Calculated properties

Task: estimate the B3LYP result for Ag2MoO4 (Fd-3m, no. 227) (remark: of the electrons alone, at long wavelengths).
Answer: refractive index (RI) 2.01 and birefringence magnitude 0.000

Task: estimate the r²SCAN+rVV10 with independent particles and HSE06's gap, at 589 nm result for 2H-SnS2 (lattice parameters and atomic positions from r2SCAN+rVV10).
Answer: refractive index (RI) 2.84 and birefringence magnitude 0.105
Measurements on it find a refractive index of 2.85 (at 589 nm, middle principal value) and a size of the birefringence of 0.69 (CdI2 type, single crystal, at 690 nm).

Q: What does PBE+D3 give for defect stannite HgIn2Te4 (remark: of the electrons alone, at long wavelengths)?
A: The refractive index (RI) is 3.53 and the birefringence magnitude is 0.0981.

Task: estimate the DFT (r2SCAN) result for LiMgVO4 (Cmcm, no. 63) (using r2SCAN+D4 cell and atomic positions) (remark: of the electrons alone, at long wavelengths).
Answer: refractive index (RI) 1.85 and birefringence magnitude 0.0213

Task: estimate the DFT-PBE result for β-LiGaO2 (remark: of the electrons alone, at long wavelengths).
Answer: refractive index (RI) 1.83 and birefringence magnitude 0.0379
Measurements on LiGaO2 (Pna21) find a refractive index of 1.7768 (single crystal, at 500 nm, middle principal value).

Q: What does r²SCAN+D3 give for RbTiO(AsO4) (Pna2_1, no. 33) (remark: of the electrons alone, at long wavelengths)?
A: The refractive index (RI) is 1.90 and the birefringence magnitude is 0.112.
As measured, RbTiO(AsO4) (Pna21) has a refractive index of 1.8114 (single crystal, at 1064 nm, middle principal value, 293 K) and a size of the birefringence of 0.0782 (at 1064 nm).

Q: What does HSEsol give for Sr5Nb4O15 (P-3c1, no. 165) (remark: of the electrons alone, at long wavelengths)?
A: The refractive index (RI) is 2.07 and the birefringence magnitude is 0.124.

Task: estimate the hybrid DFT (HSE06) result for wolframite-type NiWO4 (lattice parameters and atomic positions from r2SCAN+rVV10) (remark: on the structure from r²SCAN+rVV10, of the electrons alone, at long wavelengths).
Answer: refractive index (RI) 2.24 and birefringence magnitude 0.125

Task: estimate the DFT (r2SCAN) result for MgAl2O4 spinel (Fd-3m, no. 227) (lattice parameters and atomic positions from r2SCAN+rVV10) (remark: of the electrons alone, at long wavelengths).
Answer: refractive index (RI) 1.70 and birefringence magnitude 0.000
As measured, it has a refractive index of 1.719 (spinel, ceramic, at 546 nm).

Task: estimate the PBE0 result for SrGa2S4 (Fddd) (remark: of the electrons alone, at long wavelengths).
Answer: refractive index (RI) 2.15 and birefringence magnitude 0.204

Q: What does hybrid DFT (HSE06) give for BaLa2ZnO5 (I4/mcm) (remark: of the electrons alone, at long wavelengths)?
A: The refractive index (RI) is 2.04 and the birefringence magnitude is 0.0209.

Q: What does revPBE+D3 give for α-CuN3 (remark: of the electrons alone, at long wavelengths)?
A: The refractive index (RI) is 2.52 and the birefringence magnitude is 1.02.